B8 BaO, uniaxial strain ∥ [1-100]: +1.2% by PET-OMat-S (machine-learned potential) (remark: without LO-TO splitting) -> highest zone-center phonon frequency 408 cm-1; vs observed: unstrained BaO (Fm-3m): highest zone-centre phonon 146 cm⁻¹ (infrared TO mode)